Simulation summary

| Crystal | Space group | Method | Result | lab value |
|---|---|---|---|---|
| CsScTe2 | R-3m | r2SCAN+rVV10 | electron mass (in the ab plane) 0.52 m_e; electron mass (along c) 0.78 m_e | - |
| Bi2O2Te | I4/mmm | r²SCAN | electron mass (in the ab plane) 0.17 m_e; electron mass (along c) 0.20 m_e | Bi2O2Te (I4/mmm): electron mass 0.1 m_e (nanostructure, in the basal plane, Shubnikov-de Haas oscillations) |
| CH5SeSBr3 | P1 | r2SCAN+rVV10 | electron mass (along a) 0.071 m_e; electron mass (along b) 9.0 m_e; electron mass (normal to the ab plane) 15 m_e | - |
| GaCr(BO3)2 | R-3 | r2SCAN+U | electron mass (in the ab plane) 5.8 m_e; electron mass (along c) 9.2 m_e | - |
| Na3CrN3 | Cmc21 | r²SCAN | electron mass (along c) 0.27 m_e; electron mass (along b) 3.3 m_e; electron mass (along a) 13 m_e | - |
| NaAlCr2O8 | C2/m | r²SCAN | electron mass (at 24° from [10−1]) 2.0 m_e; electron mass (at 11° from [101]) 3.3 m_e; electron mass (along b) 8.2 m_e | - |
| NaBiSe2 | R-3m | r2SCAN+rVV10 | electron mass (in the ab plane) 0.15 m_e; electron mass (along c) 1.2 m_e | - |
| Hf2ON2 | P1 | r²SCAN | electron mass (at 6° from the normal to the bc plane) 0.62 m_e; electron mass (at 16° from [01−1]) 0.64 m_e; electron mass (at 14° from [011]) 0.78 m_e | - |
| K3Na3FeCl8 | C2/m | r2SCAN+U+rVV10 | electron mass (at 6° from c) 17 m_e; electron mass (along b) 32 m_e; electron mass (at 6° from the normal to the bc plane) 44 m_e | - |
| TlSr2NdCu2O7 | Pmm2 | r²SCAN | electron mass (along a) 0.68 m_e; electron mass (along c) 0.72 m_e | - |
| β-anhydrous oxalic acid | - | r2SCAN+rVV10 | electron mass (at 11° from a) 1.8 m_e; electron mass (along b) 4.5 m_e; electron mass (at 11° from the normal to the ab plane) 5.2 m_e | - |
| BaSb2B2O7 | R32 | r²SCAN | electron mass (in the ab plane) 0.46 m_e | - |
| Na6Zn(SO4)4·2H2O | P-1 | r²SCAN | electron mass (at 19° from [110]) 0.51 m_e; electron mass (at 13° from [111]) 0.54 m_e; electron mass (at 27° from [1−10]) 0.55 m_e | - |
| CuInSnSe4 | Imma | r2SCAN+rVV10 | electron mass (along a) 0.097 m_e; electron mass (along c) 0.12 m_e; electron mass (along b) 0.18 m_e | - |
| Th2N2Se | P-3m1 | r²SCAN | electron mass (in the ab plane) 0.57 m_e; electron mass (along c) 0.74 m_e | - |
| C8H18N3OP | P-1 | r2SCAN+rVV10 | electron mass (at 5° from c) 1.2 m_e; electron mass (at 27° from [1−10]) 1.4 m_e; electron mass (at 12° from [110]) 5.3 m_e | - |